Computed values

tetragonal CuAuTi2Si4 [P-4m2, No. 115], at 5 GPa; PBEsol; lattice parameter a 3.588 Å; c-axis lattice parameter 8.531 Å; calculated density 7.087 g/cc; mean NN distance 2.550 Å; shortest bond length from Cu to its first coordination sphere 2.532 Å; largest Cu–ligand distance in the first coordination shell 2.537 Å
α-quartz SiO2 [P3221]; LDA; computed minimum direct energy gap 6.203 eV; vs lab value: SiO2 (P42/mnm): optical gap = 8.75 eV (single crystal, 290 K, optical absorption threshold)